{"formula": "strontium copper oxide (SrCu2O2)", "sg": "I4_1/amd", "xc": "HSE06 hybrid DFT", "computed E_g^dir [eV]": 3.19, "computed band gap including spin-orbit coupling [eV]": 3.14, "observed": "band gap 3.3 eV, band gap 3.2 eV (p-type)"}